According to PET-OMat-S (machine-learned potential), a substitutional Al impurity at the Sc site in rhombohedral ScBiRu$_{2}$O$_{6}$ [R3] (1 in 4) has a ΔE$_{sub}$ of 1.9 eV.

At the hybrid DFT (HSE06) level, the (1 0 0) surface of tetragonal BiSO [I4/mmm] (7.8 Å film) (remark: doubtful: it includes the strain energy of another functional's geometry) shows a specific surface energy of 0.4 J/m^2.

At the PBEsol+DMFT level, the (1 0 0) surface of tetragonal CrIr$_{2}$Rh [I4/mmm] (5.7 Å film) shows a maximum dynamically screened moment of a d shell in the paramagnetic state of 3.372 μ_B and a maximum short-time (τ = 0) d-shell moment of 3.666 μ_B.

At the hybrid DFT (HSE06) level, a neutral O-site vacancy in tetragonal K$_{5}$PdO$_{2}$I [P4/mmm] (36-atom cell) shows a calculated max. energy gap near E$_{F}$ of 0.904 eV and a calculated HOMO-LUMO gap of 0.476 eV.

At the hybrid DFT (HSE06) level, cubic NbCo$_{5}$ [F$\bar{4}$3m] (remark: doubtful: the run may have ended in a false, metastable or unconverged electronic or spin state) shows a density of states within about 0.4 eV of the Fermi energy of 0.582 states/eV per atom, a spin polarisation in the vicinity of the Fermi level of -42.72 % and a max. atomic spin moment m$_{s}$ of 2.000 μ_B.

According to hybrid DFT (HSE06), the (0 1 0) surface of monoclinic Zn$_{5}$SSe$_{2}$Te$_{2}$ [Cm] (4.1 Å film) has a specific surface energy of 0.2 J/m^2.

According to HSEsol, neutral interstitial In in cubic Ir$_{3}$In$_{7}$ [Im$\bar{3}$m] (40-atom cell) (remark: doubtful) has a net magnetic moment of the simulation cell (spin only) of 1 μ_B.

At the PET-OMAD-S (machine-learned potential) level, hexagonal TiCu$_{2}$Al [P6$_{3}$/mmc] shows a V/N of 14 Å^3/atom. When TiCu2Al (Fm-3m) is measured, the volume is 13.66 Å³/atom (diffraction).